1. monoclinic C₈H₁₈N₄O₆ (space group P2₁/c, No. 14): r²SCAN+rVV10 electron band mass 4.59 m_0
2. rhombohedral C₄Cl₃CoO₄Si (space group R3, No. 146), at 3 GPa: HSE06+D3 relative change in volume ΔV/V_0 -17.77 %
3. rhombohedral CrCdF₆ (space group R3̄, No. 148): PET-OMat-S (machine-learned potential) average volume per atom 15.2 Å^3/atom [expt.: volume 13.42 Å³/atom (diffraction)]
4. orthorhombic RuW (space group Pmma, No. 51): DFT-PBEsol E_f 0.07 eV/atom
5. triclinic C₂₇H₂₂N₂O (space group P1̄, No. 2), at 1 GPa: rVV10 d_max from C to its first coordination shell 1.529 Å, relative change in volume ΔV/V_0 -5.556 %
6. tetragonal Pd₉MnW₂ (space group P4/mmm, No. 123): DFT-PBEsol (remark: without LO-TO splitting) highest phonon wavenumber at q = 0 (without LO–TO splitting) 221 cm^-1
7. orthorhombic AlGaPAs (space group Pmm2, No. 25): LDA (VWN) calculated E_g 1.15 eV
8. rhombohedral MgHg₃CdTe₅ (space group R3m, No. 160), at 3 GPa: DFT-r2SCAN calculated E_g 0.28 eV
9. CrHfPt6 (space group P4/mmm): rMS-RPBEl E_f -0.73 eV/atom
10. triclinic Cu₂B₂S₃Se (space group P1, No. 1): HSE03 (remark: doubtful: it includes the strain energy of another functional's geometry) relative energy taking the C2 atomic ordering with 50% unlike-species pairs as zero 3.277 meV atom⁻¹
11. Y4C3 (space group I-43d), at 4.5 GPa: GLLB-SC calculated minimum direct band gap 1.224 eV
12. rhombohedral NbLaP₂ (space group R3̄m, No. 166), lattice fixed to that of LaHfP₂: DFT-PBEsol bulk modulus K 94 GPa